{"formula": "Li₃N", "sg": "P6/mmm", "xc": "r2SCAN meta-GGA", "formation energy [eV/atom]": -0.45, "measured": "formation enthalpy -164.93 kJ/mol, or -0.42735 eV/atom (298 K, solution calorimetry)"}
{"formula": "HfTaVN", "sg": "P4/nmm", "xc": "r2SCAN meta-GGA", "formation energy [eV/atom]": -0.90}
{"formula": "YSc15In16S48", "sg": "P1", "xc": "HSE06+D3", "formation energy [eV/atom]": -1.43}
{"formula": "La₃PdCu₃", "sg": "Imm2", "xc": "r2SCAN meta-GGA", "formation energy [eV/atom]": -0.33}
{"formula": "stannite Ag₂CdGeSe₄", "sg": "I-42m", "xc": "HSE06+D3", "formation energy [eV/atom]": -0.34}
{"formula": "Gd₇TmV₈F₄₈", "sg": "Fm-3m", "xc": "r2SCAN+U", "formation energy [eV/atom]": -3.75}
{"formula": "fresnoite-type Rb₂V₃O₈", "xc": "r2SCAN+U", "formation energy [eV/atom]": -2.46}
{"formula": "YSc₂S₃", "sg": "P-3m1", "xc": "r2SCAN meta-GGA", "formation energy [eV/atom]": -2.15}
{"formula": "BiGaTeO₆", "sg": "P312", "xc": "r2SCAN meta-GGA", "formation energy [eV/atom]": -1.50}
{"formula": "BaBeS₂", "sg": "I-42d", "xc": "HSE06 hybrid DFT", "formation energy [eV/atom]": -1.62}
{"formula": "Ra₅ScO₆", "sg": "C2/m", "xc": "r2SCAN meta-GGA", "formation energy [eV/atom]": -2.59}
{"formula": "In₆SnBr₈", "sg": "R-3", "xc": "r2SCAN+rVV10", "formation energy [eV/atom]": -0.71}
{"formula": "Ta₃W₄", "sg": "I4/mmm", "xc": "r2SCAN meta-GGA", "formation energy [eV/atom]": -0.11}
{"formula": "NdCo₉Si₄", "sg": "I4/mcm", "xc": "r2SCAN meta-GGA", "formation energy [eV/atom]": -0.39}
{"formula": "LiNbO3-type FeScO3", "sg": "R3c", "xc": "r2SCAN meta-GGA", "formation energy [eV/atom]": -2.74}
{"formula": "Fe2TiAl", "sg": "Fm-3m", "xc": "r2SCAN meta-GGA", "formation energy [eV/atom]": -0.26}
{"formula": "Hf₂TcRh", "sg": "Fm-3m", "xc": "r2SCAN meta-GGA", "formation energy [eV/atom]": -0.83}
{"formula": "Sc2Al3", "sg": "Fdd2", "xc": "r2SCAN+rVV10", "formation energy [eV/atom]": -0.45}
{"formula": "ZrRhSi₂", "sg": "Pnma", "xc": "r2SCAN meta-GGA", "formation energy [eV/atom]": -0.86}
{"formula": "Cs₂CaV₂O₇", "sg": "P2₁/c", "xc": "r2SCAN+U", "formation energy [eV/atom]": -2.66}
{"formula": "CuC₂N₃", "sg": "Cmcm", "xc": "r2SCAN+rVV10", "formation energy [eV/atom]": 0.32}
{"formula": "Ti₃InC", "sg": "Cmcm", "case": "spin polarization neglected", "xc": "r2SCAN meta-GGA", "formation energy [eV/atom]": -0.61}
{"formula": "Mg₃Te₂Se", "sg": "Cc", "xc": "r2SCAN meta-GGA", "formation energy [eV/atom]": -1.19}
{"formula": "PbTi₂SnO₆", "sg": "P4mm", "xc": "r2SCAN meta-GGA", "formation energy [eV/atom]": -2.51}
{"formula": "Sr₄Nb₄O₁₁N", "sg": "P4/m", "case": "spin polarization neglected", "xc": "r2SCAN meta-GGA", "formation energy [eV/atom]": -2.98}
{"formula": "HgBeS₂", "sg": "I-42d", "xc": "r2SCAN meta-GGA", "formation energy [eV/atom]": -0.69}
{"formula": "Sc₃Te₂S", "sg": "Immm", "xc": "r2SCAN meta-GGA", "formation energy [eV/atom]": -1.53}
{"formula": "Gd₃YTa₁₂O₃₆", "sg": "Cm", "xc": "r2SCAN meta-GGA", "formation energy [eV/atom]": -3.30}
{"formula": "Bi2FeGaO6", "sg": "P1", "xc": "r2SCAN meta-GGA", "formation energy [eV/atom]": -1.57}
{"formula": "Sc₃AsTe₂", "sg": "C2/m", "xc": "r2SCAN+rVV10", "formation energy [eV/atom]": -1.46}
{"formula": "MgZn₄Te₅", "sg": "P3m1", "xc": "r2SCAN meta-GGA", "formation energy [eV/atom]": -0.65}
{"formula": "NbMn₂ Laves phase", "xc": "r2SCAN meta-GGA", "formation energy [eV/atom]": -0.05, "measured": "formation enthalpy -45.2 kJ/mol (at 298 K, by drop calorimetry)"}